When HfSnO4 (space group P-4m2) is calculated with RPBE, the computed lowest direct bandgap is 1.532 eV.
Measurements on BaZrO3 (Pm-3m) find a smallest direct gap of 4.89 eV (cubic perovskite, UV-visible transmittance). When cubic perovskite BaZrO₃ is calculated with HSE06, the computed lowest direct bandgap is 4.990 eV.
In experiments on Ta2O5 (Amm2), the band gap is 4.0 eV (powder, diffuse reflectance). We ran HSE06@PBE on Ta2O5 (space group Pmmn) and found that its computed lowest direct bandgap is 4.558 eV.
When cubic PbTiO₃ (space group Pm3̄m) (started as Pmmm) is calculated with PBEsol0, the computed lowest direct bandgap is 3.398 eV.
We ran SCAN on Ga3Al3AsP5 (space group P1) and found that its computed lowest direct bandgap is 1.942 eV.
When Sr₂HfZrO₆ (space group P4/mmm) (at 5 GPa) is calculated with HSE06@PBE, the computed lowest direct bandgap is 5.715 eV.
When KLiNb₂O₆ (space group R3) is calculated with PBE0@PBE, the computed lowest direct bandgap is 5.203 eV.
When La2BiAl3O9 (space group Cmmm) is calculated with PBE0@PBE (remark: doubtful: the step to a band edge, which was taken from another method's bands, may not hold here), the computed lowest direct bandgap is 5.786 eV.
When Mg₃ZnO₄ (space group Pm3̄m) (+0.5% uniaxial strain along [110]) is calculated with PBE+U, the computed lowest direct bandgap is 3.171 eV.
When KAsF6 (space group R-3) is calculated with HSE06, the computed lowest direct bandgap is 7.606 eV.
We ran TPSS on SiGe₅N₈ (space group Pm) and found that its computed lowest direct bandgap is 2.175 eV.
We ran rev-vdW-DF2 on 3R-MoS2 (space group R3m) (-0.75% biaxial strain in the (0001) plane) and found that its computed lowest direct bandgap is 1.823 eV.
We ran PBEsol+D3(BJ) on Al₄Se₃S (space group P3m1) (-0.8% biaxial strain in the (0001) plane) and found that its computed lowest direct bandgap is 2.290 eV.
When Ga₆Al₂NP₇ (space group Pm) (-1.6% biaxial strain in the (100) plane) is calculated with PBE+D3(BJ), the computed lowest direct bandgap is 0.702 eV.
As measured, unstrained C (diamond, Fd-3m) has a smallest direct gap of 7.02 eV (single crystal, 295 K, type IIb, optical). We ran rSCAN on C (space group Ia3̄) (-1.2% biaxial strain in the (110) plane) and found that its computed lowest direct bandgap is 2.605 eV.
As measured, SnSe2 (P-3m1) has a smallest direct gap of 1.62 eV (CdI2 type (C6), direct transition, optical absorption). When 1T-SnSe₂ (space group P3̄m1) is calculated with MS2, the computed lowest direct bandgap is 1.199 eV.